Calculated properties

| formula | space group | case | method | remark | result | experimental value |
|---|---|---|---|---|---|---|
| monoclinic KNaIn2As2 | Cm, No. 8 | 1/1 superlattice | SevenNet-0 (machine-learned potential) | - | Debye temperature from elastic constants 142.2 K | - |
| orthorhombic SnSeS | I212121, No. 24 | 1/1 superlattice | r2SCAN meta-GGA | - | hole conductivity effective mass (directional harmonic mean) 0.600 mₑ | - |
| tetragonal MnCo2Sn | P4/mmm, No. 123 | - | r2SCAN meta-GGA | - | mean atomic volume 13.3 Å³/atom | MnCo2Sn (Fm-3m): volume = 13.57 Å³/atom (diffraction) |
| TaTiCo2Pt2Al2 | Pmm2 | 1 + 1 superlattice | r2SCAN meta-GGA | - | ΔEf -0.53 eV atom⁻¹ | - |
| tetragonal FeRuAl2 | P4/mmm, No. 123 | - | HSE06 hybrid DFT | - | magnetization M 0.53 Bohr magnetons per atom | - |
| L12 NbCo3 | Pm-3m | - | PET-OMat-S (machine-learned potential) | - | ΔEf -0.15 eV atom⁻¹ | NbCo3 (phase not stated): formation enthalpy = -14.1 kcal/mol (298 K) |
| trigonal NaCuMnTe2 | P3m1, No. 156 | - | vdW-DF-C09 | - | largest local magnetic moment (spin contribution) 4.387 μ_B | - |
| orthorhombic Au2Ga | Pnma, No. 62 | - | HSE12 | doubtful: the cells may differ in a second way, such as a distortion that only some of them made, so their differences needn't come from the stated change | mean density of states in a window of roughly ±0.4 eV centred on EF 0.211 states/eV per atom | - |
| rhombohedral Hf2CoIrNi2Si6 | R3m, No. 160 | 2/2 superlattice | PET-OMat-S (machine-learned potential) | - | ΔEf -0.55 eV atom⁻¹ | - |
| orthorhombic Y4PdPtAl2 | Pmm2, No. 25 | 2/2 superlattice | r2SCAN meta-GGA | - | mean interatomic distance between palladium and its 2 nearest neighbouring atoms 2.693 angstrom | - |
| orthorhombic Sr2LiCuP2 | Pmm2, No. 25 | 2/2 superlattice | rMS-RPBEl | - | ΔEf -0.84 eV atom⁻¹ | - |
| trigonal Ni2TeSe3S3 | P31m, No. 157 | 1/1 superlattice | DFT-LDA | doubtful: it includes the strain energy of another functional's geometry | ΔEf -0.22 eV atom⁻¹ | - |
| tetragonal NiPdAl | P4/mbm, No. 127 | 1/1 superlattice | HSE12s | - | mean density of states in a window of roughly ±0.4 eV centred on EF 0.309 states/eV per atom | - |
| omega-Ta | P6/mmm, No. 191 | - | WC | - | mean density of states in a window of roughly ±0.4 eV centred on EF 1.023 states/eV per atom | - |
| PbZnSeTe | - | two-dimensional structure, double layer, interlayer rotation 180°, Se at the Zn top site | DFT-LDA | doubtful | ionization potential 5.63 eV | - |
| YTi2Co | P21/m | - | r2SCAN meta-GGA | - | mean interatomic distance between yttrium and its 2 nearest neighbouring atoms 2.822 angstrom | - |
| orthorhombic TaNi2Pd | Pmmn, No. 59 | - | r2SCAN meta-GGA | - | mean atomic volume 13.2 Å³/atom | - |
| cubic WV4Al | F-43m, No. 216 | - | r²SCAN+SOC | - | ΔEf 0.02 eV atom⁻¹ | - |
| orthorhombic BaSrTi2O6 | Pmm2, No. 25 | 1/1 superlattice | HSE06 hybrid DFT | - | calculated bandgap energy 3.48 eV | Ba0.5Sr0.5TiO3 (alloy, Pm-3m): optical gap = 3.96 eV (film) |
| tetragonal TaRh | P4/mmm, No. 123 | - | r2SCAN meta-GGA | - | mean density of states in a window of roughly ±0.4 eV centred on EF 0.743 states/eV per atom | - |
| orthorhombic Ba2Sr2SeSTe2 | Pmm2, No. 25 | 1/1 superlattice | r²SCAN0 | - | calculated bandgap energy 3.34 eV | - |
| Ir4GaSn2Pb | P-6m2 | 1 + 1 superlattice | MS2 | - | mean density of states in a window of roughly ±0.4 eV centred on EF 0.471 states/eV per atom | - |
| orthorhombic CrWMn2O8 | Amm2, No. 38 | 1/1 superlattice | HSE06 hybrid DFT | - | calculated bandgap energy 1.50 eV | - |
| orthorhombic CrRu2ZnGa | Pmmn, No. 59 | 2/2 superlattice | GGA-PBEsol | - | ΔEf -0.07 eV atom⁻¹ | - |